First-principles data

Calculations on C10H6Br2AuI4N2 (P-1) with PBEsol+D3(BJ) (remark: doubtful: it includes the strain energy of another functional's geometry) yield an E_form of -0.01 eV/atom.

With r²SCAN+SOC, we obtain for copper aluminate spinel an electronic density of states near the Fermi level (within about 0.4 eV) of 0.424 states/eV per atom, a largest on-site spin moment of 0.662 μ_B and a maximum on-site orbital magnetic moment (absolute value) of 0.134 μ_B.

Calculations on InGaAlN3 (I212121) with r²SCAN (remark: doubtful: a label or description may not fit the structure that was computed) yield an E_form of -0.78 eV/atom.

Calculations on Ba6SSe3Te2 (C2/m) (-1.6% biaxial strain in the (100) plane) with GGA-PBEsol yield a calculated minimum direct band gap of 1.516 eV.

Calculations on NiCu10Al3 (P3m1) (at 16 GPa) with WC yield a calculated E_g of 0.00 eV.

Calculations on Ba4RhP (C2/m) with HSE yield an electronic density of states near the Fermi level (within about 0.2 eV) of 0.531 states/eV per atom.

With GW (G0W0@r²SCAN), we obtain for Cd2Mn2SSe3 (P1) (+2.4% uniaxial strain along [001]) a calculated E_g of 2.20 eV.

With r²SCAN, we obtain for HgCd4S3Se2 (Imm2) a conduction-band effective mass of 0.10 mₑ.

With HSEsol, we obtain for Ag4AuSnSb2 (P-4m2) a calculated E_g of 0.00 eV.

Calculations on In7NAs6 (R3m) (+0.8% biaxial strain in the (0001) plane) with r²SCAN yield an a-axis lattice constant of 4.252 Å, a unit cell dimension c of 72.04 Å, a mass density of 5.597 g/cc, a ⟨d_NN⟩ of 2.548 Å, a shortest N–neighbor distance in the first coordination shell of 2.165 Å and a maximum first-shell bond length around nitrogen of 2.165 Å.

With MACE-MPA-0 (machine-learned potential), we obtain for GeO (Cmce) a cell volume per atom of 15.7 Å3/atom.

With HSE03, we obtain for 9R-barium metasilicate a calculated E_g of 5.11 eV.

Calculations on 1T-hafnium diselenide (-1.5% uniaxial strain along [0001]) with MN12-SX yield a calculated minimum direct band gap of 2.295 eV and a directionally averaged hole effective mass (harmonic mean) of 0.347 mₑ. In the lab, unstrained HfSe2 (1T, P-3m1) shows a smallest direct gap of 2.02 eV (reflectivity).

Calculations on SrCd2Sb2 (P-3m1) with MACE-MPA-0 (machine-learned potential) yield a Hill-averaged shear modulus G_H of 14.59 GPa, a modulus of elasticity (Hill average) of 38.92 GPa, a single-crystal elastic constant C11 of 65.77 GPa, a single-crystal elastic constant C12 of 32.14 GPa, a single-crystal elastic constant C13 of 24.63 GPa and a single-crystal elastic constant C33 of 58.94 GPa.

Calculations on RhNi6Cu (P4/mmm) with PBEsol+DMFT yield a calculated E_g of 0.00 eV.

Calculations on a sheet of Pb2SeTe (on the lattice of Sn2SeTe) with r²SCAN yield a calculated E_g of 0.73 eV.

Calculations on Fr2KScCl6 (Fm-3m) with SCAN yield a calculated E_g of 4.59 eV.

With DFT-LDA, we obtain for Ni2Si (dinickel silicide) (Pnma) (-1.5% biaxial strain in the (100) plane) an electronic density of states near the Fermi level (within about 0.4 eV) of 0.380 states/eV per atom.

Calculations on Y4In2O (P21/m) with GGA-PBEsol yield an electronic density of states near the Fermi level (within about 0.4 eV) of 0.707 states/eV per atom.

Calculations on MnCoSe2 (P-4m2) with r²SCAN+rVV10 (remark: doubtful: it relaxed to a cell whose proportions differ from the given one's by over 8%) yield a frequency of the lowest Γ-point optical mode (negative values denote imaginary frequencies) of -596.4 cm^-1.

With optB88-vdW, we obtain for Ti5Fe4Rh (P4/mmm) an electronic density of states near the Fermi level (within about 0.2 eV) of 0.664 states/eV per atom, a near-E_F spin polarization of 34.15 % and a largest on-site spin moment of 0.451 μ_B.

Calculations on Sn13C (I-4m2) with r²SCAN yield an E_form of 0.27 eV/atom.

With GGA-PBEsol, we obtain for PdFeCl4 (I-4) (spins up-up-down-down) a ⟨d_NN⟩ of 2.238 Å.

With DFT-LDA, we obtain for Ti3PbO (Pm-3m) (remark: doubtful) a cell volume per atom of 14.3 Å3/atom.